Simulation summary

- 2H-CuInO2 (space group P63/mmc): revPBE calculated minimum direct energy gap 0.840 eV
- orthorhombic SnSi2N4 (space group Imma): r2SCAN conduction-band effective mass 0.37 mₑ
- trigonal Sn2Si4CGe5 (space group P3m1): PBE electronic density of states near the Fermi level (within about 0.4 eV) 0.135 states/eV per atom
- OsRhAl2 (space group Fm-3m): PBEsol K0 230 GPa
- Mg3ZnO4 (space group Pm-3m), +1.6% biaxial strain in the (001) plane, other dimensions held: LDA calculated VBM–CBM gap 1.92 eV
- trigonal CuCdInO3 (space group P3m1), pressurized to 10 GPa: PET-MAD-S 1.6 (machine-learned potential) V/N 11.4 Å^3/atom
- cubic NbN (space group Fm-3m): PBE V/N 10.9 Å^3/atom [experiment: volume 10.52 Å³/atom (diffraction)]
- rhombohedral HgIn (space group R-3m), -0.75% (0001) biaxial strain: PBE unit-cell edge length a 3.655 Å, lattice parameter c 14.07 Å, ρ_calc 9.649 g cm⁻³, ⟨dNN⟩ 3.155 Å, minimum first-shell coordination distance d_min of In 3.155 Å, first-shell In bond distance (max.) 3.155 Å [experiment: unstrained HgIn (R-3m): a = 3.592, c = 13.072 Å (diffraction)]
- rhombohedral ordered ZnS0.8Se0.2 (space group R3m): PBEsol V/N 19.8 Å^3/atom
- trigonal CdHgZnS3 (space group P3m1): CHGNet 0.3.0 (machine-learned potential) V/N 24.4 Å^3/atom
- Zr3Cl4F2, nanosheet, in-plane uniaxial ε = -0.75%, ⊥ shortest lattice translation: PW91 ionization potential 4.09 eV
- MgSn2Cd2S5 (space group Imm2), -0.8% biaxial strain in the (010) plane: PBEsol V/N 20.7 Å^3/atom